PbSe2O5 (P21/c): theory against experiment

### Volume
| source | value | notes |
|---|---|---|
| r2SCAN+rVV10 | 15.26 Å³/atom | calculated |
| MACE-MPA-0 (machine-learned potential) | 17.8 Å³/atom | calculated |
| DFT (PBEsol) | 15.41 Å³/atom | calculated |
| DFT (PBE) | 16.37 Å³/atom | calculated |
| r2SCAN meta-GGA | 15.95 Å³/atom | calculated |
| measured | 15.58 Å³/atom | 295 K, diffraction |